First-principles data

Q: What does r²SCAN give for BaNiAs2 [Cmcm]?
A: The total magnetic moment per atom is 0.00 μB/atom.

Q: What does r²SCAN give for thiospinel Ni₂CuS₄?
A: The formation enthalpy is -0.43 eV per atom.

Task: estimate the r²SCAN result for La₂Po₂O₇ [Fd-3m].
Answer: formation enthalpy -2.31 eV per atom

Q: What does DD-r2SCANH with spin-orbit coupling give for Ba2ZnTeO6 [Fm-3m]?
A: The calculated energy gap is 3.64 eV.
As measured, Ba2ZnTeO6 (12-layer polytype, R-3m) has a band gap of 3.52 eV (powder, UV-visible absorption).

Task: estimate the HSE result for VZn₄Li₃S₈ [P-4].
Answer: calculated minimum direct band gap 1.60 eV

Task: estimate the r²SCAN result for Al₅In₂N₄ [R3m].
Answer: formation enthalpy -1.06 eV per atom

Q: What does r2SCAN+U give for WCrBi₄O₁₂ [C2]?
A: The volumetric mass density is 8.21 g/cm^3 and the E_hull (compound itself excluded from the hull) is 40 meV per atom.

Task: estimate the r2SCAN+rVV10 result for Sc₂Te₃ [C2/m].
Answer: bulk modulus B0 35 GPa

Task: estimate the HSE result for GaCsS₂-mC16.
Answer: calculated energy gap 4.29 eV

Task: estimate the r²SCAN result for SnCo₂Dy₂ [Immm].
Answer: modulus of elasticity in shear 39 GPa and elastic modulus 102 GPa

Q: What does HSE give for Hf₂Ag₅F₁₃ [C2/m]?
A: The calculated minimum direct band gap is 3.80 eV and the calculated fundamental gap including spin–orbit effects is 3.73 eV.

Task: estimate the an optimally tuned hybrid with spin-orbit coupling result for NaLi3TiTeSe3 [Pnma].
Answer: calculated energy gap 3.58 eV